Simulation summary

With PBE, we obtain for ZnFe2Se4 (space group Fd-3m) (ferromagnetic (001) sheets with alternating magnetization) a unit-cell edge length a of 10.25 Å, a mass density of 6.087 g/cm3 and a mean NN distance of 2.425 Å.
With WC, we obtain for AlB2N3 (space group Imm2) a calculated bandgap energy of 2.91 eV.
With PBEsol, we obtain for cubic BaZrO3 a ν (Hill average) of 0.250, a speed of sound (longitudinal, polycrystalline) of 6.849 km/s, a polycrystalline transverse sound velocity of 3.957 km/s and a θ_D^el of 534.7 K. In experiments on BaZrO3 (Pm-3m), the Poisson's ratio is 0.31 and the Debye temperature is 544 K (from elastic constants, ultrasonic pulse echo).
Calculations on hexagonal FeTe (space group P63/mmc) (-1% axial strain in the [0001] direction) with PBEsol yield a volume per atom of 17.3 Å³ per atom. In the lab, unstrained FeTe (P63/mmc) shows a volume of 17.67 Å³/atom (diffraction).
Calculations on a 2D sheet of C (uniaxial strain of +0.5% in the sheet plane, transverse to the shortest primitive vector) with PBE (remark: doubtful: the k-mesh, or the interpolation on it, may be too coarse; without LO-TO splitting) yield an ω_max(Γ) of 1578 cm-1.
With LDA, we obtain for Ruddlesden-Popper Sr2MnO4 (under +2.25% shear between [100] and [001]) (remark: doubtful) a m_h* (harmonic average over directions) of 2.909 m0.
With SCAN, we obtain for CdSiAs2 (space group R3m) (remark: doubtful: it includes the strain energy of another functional's geometry) an E_f of 0.03 eV per atom. As measured, CdSiAs2 (I-42d) has a formation enthalpy of -74.5 kJ/mol.
Calculations on ZrMoN2 (space group P-6m2) with PBEsol yield a K_0 of 252 GPa.
Calculations on a 2D sheet of CoPd5Br2 (cell parameters taken from CoPd5I2) with PBE yield a work function Φ of 5.16 eV.
With LDA, we obtain for YLuSi2O7 (space group C2) (+0.8% axial strain in the [001] direction) a calculated direct band gap of 4.624 eV.
With LDA, we obtain for PdPt2Ni9 (space group P4/mmm) a calculated bandgap energy of 0.00 eV.
Calculations on Fe2CoCu (space group P2/m) (under biaxial strain of +2.4% in the (001) plane) with PBE yield an electronic density of states near the Fermi level (within about 0.2 eV) of 0.920 states/eV per atom, an average electron speed at the Fermi level of 2.851 10⁵ m/s, a spin polarisation near the Fermi level of -60.45 %, a highest spin moment of any atom of 2.607 Bohr magnetons, a strain energy per atom of 12.77 meV per atom and a ⟨σ_∥⟩ (tension positive) of 7.040 GPa.
With PBEsol, we obtain for rutile-type ZrO2 (under biaxial strain of -1.5% in the (001) plane) a volume per atom of 12.5 Å³ per atom. Experiment gives unstrained ZrO2 (P21/c) a volume of 11.73 Å³/atom (298 K, diffraction).
With PBEsol, we obtain for Cu2GaAl2 (space group P3m1) (at 2 GPa) an electronic density of states near the Fermi level (within about 0.2 eV) of 0.294 states/eV per atom.
Calculations on NaAgGa2S4 (space group C2/m) (at 1 GPa) with PBEsol yield a volume per atom of 17.6 Å³ per atom.
With PBEsol, we obtain for CsRbBiTlCl6 (space group F-43m) an E_f of -1.45 eV per atom.
Calculations on BaMn2Ge2O8 (space group P-1) with PBE+U yield a highest spin moment of any atom of 3.840 Bohr magnetons.
With PET-MAD-S 1.6 (machine-learned potential), we obtain for Ga4BAs2Sb3 (space group R3m) a K_0 of 62 GPa.
Calculations on LaRu3Si2 (space group P6/mmm) (under biaxial strain of +1.2% in the (0001) plane) with PBEsol yield a volume per atom of 16.4 Å³ per atom. Experiment gives unstrained LaRu3Si2 (P63/m) a volume of 16.55 Å³/atom (diffraction).
With r2SCAN, we obtain for Hf5ZrCN5 (space group Cm) (-1.6% axial strain in the [001] direction) a volume per atom of 11.7 Å³ per atom.
With PBE, we obtain for LaTiSi2 (space group Pmn21) (+0.5% biaxial strain in the (001) plane) an electronic density of states near the Fermi level (within about 0.2 eV) of 0.704 states/eV per atom, a strain energy per atom of 0.591 meV per atom and a ⟨σ_∥⟩ (tension positive) of 1.018 GPa.
With PBE, we obtain for Mg2ZnSSe2 (space group I-4m2) an effective mass of electrons of 0.18 m0.
Calculations on GeS (space group R3m) with rev-vdW-DF2 yield an E − E_rocksalt of -11.33 meV per atom.
Calculations on Hf2Zr5CN6 (space group Cm) (under biaxial strain of +2.4% in the (001) plane) with PBEsol yield an electronic density of states near the Fermi level (within about 0.4 eV) of 0.301 states/eV per atom, a strain energy per atom of 20.55 meV per atom and a ⟨σ_∥⟩ (tension positive) of 11.45 GPa.
With PET-OMat-S (machine-learned potential), we obtain for Rh5Ni (space group P-6m2) a Voigt–Reuss–Hill shear modulus of 83.72 GPa, a Hill Young's modulus E_H of 223.8 GPa, an elastic stiffness c11 of 379.0 GPa, an elastic stiffness c12 of 155.8 GPa, an elastic stiffness c13 of 151.6 GPa and an elastic stiffness c33 of 375.2 GPa.
With r2SCAN, we obtain for NaS (space group Pm-3m) (at 6 GPa) a mass density of 2.699 g/cm3, a mean NN distance of 2.802 Å and a shortest Na nearest-neighbor distance of 2.802 Å. As measured, NaS (α, Na2O2 type, P-62m) at ambient pressure has a density of 2.01 g/cm³.
With LDA, we obtain for rock-salt ZnO (space group Fm-3m) a mass density of 7.206 g/cm3, a mean NN distance of 2.109 Å, a unit-cell edge length a of 4.217 Å and a mean Zn-site bond distance (CN = 6) of 2.109 Å. When ZnO (Fm-3m) is measured, the density is 6.91 g/cm³ (rock salt) and a = 4.275 Å (rocksalt, high-pressure phase, zero-pressure cell, X-ray diffraction).
With PET-OMAD-S (machine-learned potential), we obtain for rock-salt TiN (under biaxial strain of -1% in the (001) plane) a strain energy per atom of 3.974 meV per atom and a ⟨σ_∥⟩ (tension positive) of -7.018 GPa.
With PET-OMat-S (machine-learned potential), we obtain for SnHfGe2 (space group R3m) an E_f of 0.25 eV per atom.
Calculations on ordered Sn0.125Ge0.875 (space group Cm) (at 0.5 GPa) with PBE yield a d_max from Sn to its first coordination shell of 2.659 Å and a volume change of -0.880 %.
With PBEsol, we obtain for Co2Pd (space group P-6m2) a volume per atom of 12.0 Å³ per atom.
With r2SCAN, we obtain for Y4PO4I (space group C2/m) a mean distance between the Y site and its first-shell neighbors of 2.218 Å.